First-principles data

Compound & Symmetry & Case & observed & Method & Result \\
\hline
TaV & Cmmm & (100) surface, 4.8 Å film & - & DFT (PBE) & electronic density of states near the Fermi level (within about 0.2 eV) 0.983 states/eV per atom \\
tetragonal FeCu & P4/mmm & - & - & DFT (PBEsol) & ρ$_{calc}$ 8.775 g cm⁻³; avg. distance from Fe to its 12 NNs 2.521 Å; avg. distance from Cu to its 12 NNs 2.521 Å \\
tetragonal Fe$_{2}$As & P4/nmm & - & volume = 13.10 Å³/atom (diffraction) & PET-OMat-S (machine-learned potential) & cell volume per atom 13.4 Å³ per atom \\
cubic ordered AlSb$_{0.75}$As$_{0.25}$ & P$\bar{4}$3m & Zn$_\text{Al}$ center, sublattice concentration 1/16 & - & RPBE & computed largest spacing between adjacent energy levels near the Fermi level 0.815 eV; computed HOMO-LUMO gap 0.000 eV \\
2H-ZnSe (10$\bar{1}$0) surface & - & 13.8-Å-thick slab & ZnSe (F-43m): electron affinity = 4.09 eV (300 K) & HSE06@PBE & electron affinity (EA) 3.62 eV \\
α-quartz SiO$_{2}$ & P3$_{1}$21 & - & SiO2 (P42/mnm): optical gap = 8.75 eV (single crystal, 290 K, optical absorption threshold) & HSE03 & computed direct band gap 7.427 eV \\
Li4GeO4 & Cmcm & - & volume = 9.60 Å³/atom (diffraction) & DFT (LDA) & cell volume per atom 9.4 Å³ per atom \\
monoclinic GeSiN$_{2}$O (010) surface & Cc & 8.6-Å-thick slab & - & HSE06@PBE & ionization energy 7.47 eV \\